First-principles data

Calculations on bismuth phosphate [Cmcm] (at a pressure of 4 GPa) with DFT-PBEsol (remark: without LO-TO splitting) yield a highest zone-center phonon of 1050 cm-1. In experiments on BiPO4 (P21/c) at ambient pressure, the highest zone-centre phonon is 1076 cm⁻¹ (FTIR of powder). With DFT-r2SCAN, we obtain for ZrIrSb [F-43m] a volume of 21 Å³/atom. With PET-MAD-S 1.6+D3(BJ) (machine-learned potential), we obtain for the mercury tin chloride HgSnCl₆ [R3̄] a volume of 25 Å³/atom. Calculations on Cd₃HgZn₂TeSe₅ [Cm] with DFT (LDA) yield an energy of mixing from Cd3HgZn2Te6 and Cd3HgZn2Se6 in the Cm structure of 8.036 meV/atom. Calculations on α-cristobalite silica [P4₁2₁2] (biaxial ε_∥ = +1%, (100) plane) with PET-OMat-S (machine-learned potential) yield a volume of 16 Å³/atom. In experiments on unstrained SiO2 (P41212), the volume is 14.36 Å³/atom (301 K, diffraction). With DFT-r2SCAN, we obtain for intermetallic TiRh₂Li [P4/mmm] (remark: doubtful) a resistivity times mean free path, ρλ (along c) of 9.147 10⁻¹⁶ Ω m². With PET-MAD-S 1.6 (machine-learned potential), we obtain for Ca2CdZn2Te5 [I-4m2] a shear modulus (Hill average) of 6.50 GPa, a Young's modulus (Hill average) of 18.39 GPa, an elastic constant C11 of 57.30 GPa, an elastic constant C12 of 15.89 GPa, an elastic constant C13 of 30.81 GPa and an elastic constant C33 of 54.65 GPa. With DFT-r2SCAN, we obtain for intermetallic Ta₃W₂ [R3̄m] a calculated band gap of 0.0 eV. Calculations on AlGa3PAs2Sb [P1] with GFN1-xTB (tight binding) yield a volume of 24 Å³/atom. With DFT (LDA), we obtain for the silver platinum fluoride Ag₂PtF₆ [R3̄] (remark: doubtful: it relaxed to a cell whose proportions differ from the given one's by over 8%; without LO-TO splitting) a highest zone-center phonon of 574 cm-1. With BEEF-vdW, we obtain for intermetallic In₇Sn₃ [C2/m] a density of states within about 0.2 eV of the Fermi level of 0.516 states/eV per atom. Calculations on TiVC [Pmn21] with DFT-PBEsol yield a bulk modulus of 226 GPa.